Simulation summary

Calculations on Ir3Ag2Cu2 (I4mm) with optB88-vdW yield a volume per atom of 14.7 Å³/atom.
Calculations on orthorhombic BaAu2HfTe4 (I222) with HSE06 yield a volume per atom of 35.2 Å³/atom.
With r2SCAN, we obtain for orthorhombic Mo3MnIr4 (Cmmm) (remark: doubtful) a volume per atom of 14.6 Å³/atom.
Calculations on orthorhombic ZnSnP14 (Pnma) (+1.5% uniaxial strain along [010]) with HSE06 yield a volume per atom of 21.4 Å³/atom.
With BEEF-vdW, we obtain for A15 Nb3Au (-3.6% biaxial strain in the (001) plane) a volume per atom of 17.2 Å³/atom. When unstrained Nb3Au (Pm-3n) is measured, the volume is 17.73 Å³/atom (diffraction).
With r2SCAN, we obtain for tetragonal HfIrFeB2 (I-4m2) a volume per atom of 11.2 Å³/atom.
Calculations on willemite-II Si3N4 (I-43d) (+0.5% biaxial strain in the (001) plane) with r2SCAN yield a volume per atom of 9.6 Å³/atom. As measured, unstrained Si3N4 (P63/m) has a volume of 10.42 Å³/atom (diffraction).
Calculations on monoclinic Li2NiBr5 (Cm) with MACE-MPA-0 (machine-learned potential) yield a volume per atom of 27.1 Å³/atom.